DFT results

When trigonal Cu3MgO4 (space group P3m1) is calculated with DFT-PBEsol, the atomic volume is 11.3 Å3/atom.

We ran DFT-PBEsol on orthorhombic TiO2 (space group Pca21) (on the lattice of HfO2) (remark: doubtful) and found that its mean distance to the closest neighbouring atom is 1.872 Å and its average nearest-neighbor distance at the 7-coordinate Ti site is 2.140 Å.

We ran DFT (LDA) on monoclinic Zn2PbSeTe2 (space group Cm) (remark: doubtful: it includes the strain energy of another functional's geometry) and found that its ΔE_f is -0.30 eV per atom.

We ran DFT-PBEsol on GaInO3 (space group Cm) and found that its atomic volume is 12.0 Å3/atom. Measurements on GaInO3 (P63/mmc) find a volume of 11.42 Å³/atom (diffraction).

We ran DFT-PBEsol on trigonal ZnCuS2 (space group P3m1) (+1% biaxial strain in the (0001) plane) and found that its theoretical band-gap energy is 0.00 eV.

When trigonal ScAuSe2 (space group P3m1) (+1.2% biaxial strain in the (11-20) plane) is calculated with PET-OMAD-S (machine-learned potential), the wavenumber of the lowest-lying optical phonon at the Brillouin zone centre (negative if imaginary) is 61.56 1/cm.

When monoclinic ordered PtNiGe0.5Si1.5 (space group Pm) (+1% uniaxial strain along [010]) is calculated with DFT-PBEsol, the lattice parameter a is 5.367 Å, the b is 3.510 Å, the lattice constant c is 5.821 Å, the mass per unit volume is 10.06 g/cm3, the mean distance to the closest neighbouring atom is 2.328 Å and the shortest Ge nearest-neighbour distance is 2.347 Å.

We ran RPBE on orthorhombic MoRe2O9 (space group Cmmm) and found that its theoretical band-gap energy is 0.00 eV.